First-principles data

Within DFT-PBEsol, CoPtFe2 in Pmmm, No. 47 is found to have a formation energy of -0.1 eV/atom. Within DFT-PBEsol, CoRu2Mo in P4/mmm, No. 123 (on the lattice of NbRu2Co) is found to have a density of states within about 0.2 eV of the Fermi level of 0.895 states/eV per atom, a mean Fermi velocity of 3.905 10⁵ m/s and a largest spin moment on one atom of 0.000 μB. β-CrPO4 in Cmcm, No. 63 (+1.5% biaxial strain in the (001) plane) was studied in rSCAN (remark: not the ground state), where its largest spin moment on one atom equals 2.861 μB. Experiment gives unstrained CrPO4 (Cmcm) an ordered moment of 2.55 μB (for Cr, 5 K, powder neutron diffraction). Mg2Y in P63/mmc, No. 194 was studied in DFT (LDA), where its volume equals 24 Å³/atom. Experimentally, it has a volume of 25.47 Å³/atom (diffraction). Within RPBE, rhombohedral AlBiO3 in R3c, No. 161 (-2% biaxial strain in the (0001) plane) is found to have an electron effective mass of 0.39 m_e. MoTiHf2Si2 in P21/m, No. 11 (-2.4% biaxial strain in the (010) plane) was studied in DFT-PBE, where its longest distance from Hf to its first shell of neighbours equals 3.121 Å and its strain normal to the (010) plane equals 2.845 %. Sn2CGe in P3m1 was studied in DFT (LDA), where its formation energy equals 0.7 eV/atom. NiPt2Co in Pmmm, No. 47 (+3% biaxial strain in the (100) plane) was studied in revPBE, where its magnetic moment equals 0.8 μB/atom. Within DFT-PBEsol, MnZn3 in Pm-3m (remark: not the ground state) is found to have a bulk modulus of 103 GPa. ordered Ge1.5Si1.5N4 in Cc, No. 9 (+2% biaxial strain in the (100) plane) was studied in r²SCAN+D3(BJ)-ATM (remark: doubtful), where its hole mass (harmonic mean over directions) equals 1.604 m_e. Cd2MgPAs in P3m1, No. 156 (+1.2% uniaxial strain along [11-20]) was studied in MACE-MPA-0 (machine-learned potential), where its lowest optical phonon at the zone centre (negative if imaginary) equals 63.67 cm⁻¹. SnHfPb2O6 in Pmm2, No. 25 was studied in MS2 (remark: doubtful: it includes the strain energy of another functional's geometry), where its formation energy equals -2.2 eV/atom. Within DFT-PBEsol, Al2BN3 in P3m1, No. 156 is found to have a volume of 9 Å³/atom. Al2Ba3Si2 in Immm, No. 71 (-1.5% biaxial strain in the (100) plane) was studied in DFT-r2SCAN, where its density of states within about 0.2 eV of the Fermi level equals 0.400 states/eV per atom, its energy relative to the unstrained cell equals 4.082 meV/atom and its mean in-plane stress, positive in tension equals -1.355 GPa. Co5PtFeMn in Pmmm, No. 47 (-1% uniaxial strain along [010]) was studied in SCAN, where its magnetic moment equals 2.0 μB/atom. hcp Ir in P63/mmc, No. 194 (-3% biaxial strain in the (0001) plane) was studied in DFT-PBE, where its strain normal to the (0001) plane equals 2.534 %.